Computed values

r2SCAN+D3(BJ) run on HfZrS2Se2 [No. 8], uniaxial [010] strain of +3% finished: computed band gap = 0.97 eV
HSE06 hybrid DFT run on SrMoO4 [Cmcm] finished: computed band gap = 5.42 eV
rMGGAC run on In2TaNbO8 [No. 3], (010) biaxial strain, ε = -0.75% (remark: doubtful: the run may have ended in a false, metastable or unconverged electronic or spin state) finished: computed band gap = 4.17 eV
HSE06 hybrid DFT run on Hf4Ru [No. 87] finished: computed band gap = 0.00 eV
PBEsol+DMFT run on Ni4Cu3 [No. 146], in the Pt4Cu3 lattice finished: computed band gap = 0.00 eV
HSE06 hybrid DFT run on zinc-blende magnesium selenide, +1.6% equibiaxial strain in (001), other strain components zero finished: computed band gap = 3.47 eV [experiment: unstrained MgSe (zinc blende, F-43m): band gap = 4.05 eV (300 K)]
RS-DDH run on Li2CdSnS4 [No. 121], (001) biaxial strain, ε = -3% finished: computed band gap = 3.53 eV [experiment: unstrained Li2CdSnS4 (Pmn21): band gap = 3.26 eV (powder, diffuse reflectance)]
DFT-LDA run on Ti5MoCo4 [P4/mmm] finished: computed band gap = 0.00 eV
SCAN+rVV10 run on RbNaCdF6 [No. 149], +3% shear deformation between [11-20] and [0001] finished: computed band gap = 0.00 eV
CAM-B3LYP run on SrH2S2 [P-3m1] finished: computed band gap = 7.48 eV
GGA-PBEsol run on Zr4WCr [No. 123] finished: computed band gap = 0.00 eV
r2SCAN+D3(BJ) run on MgZnO2 [P-3m1], -0.5% uniaxial strain along [0001] finished: computed band gap = 2.62 eV [experiment: Mg0.5Zn0.5O (alloy): band gap = 4.5 eV (film)]
rVV10 run on Sc4Ge2Br3Cl [Cm] finished: computed band gap = 0.00 eV
WC run on Ti5AlC2 [No. 187], in the Zr5AlC2 lattice finished: computed band gap = 0.00 eV
PBE0-1/3 run on MgPb3SnS5 [No. 160], -3.6% strain along [0001], no Poisson relaxation finished: computed band gap = 1.40 eV
HSE06 hybrid DFT run on RaCaSe2 [No. 166] finished: computed band gap = 2.80 eV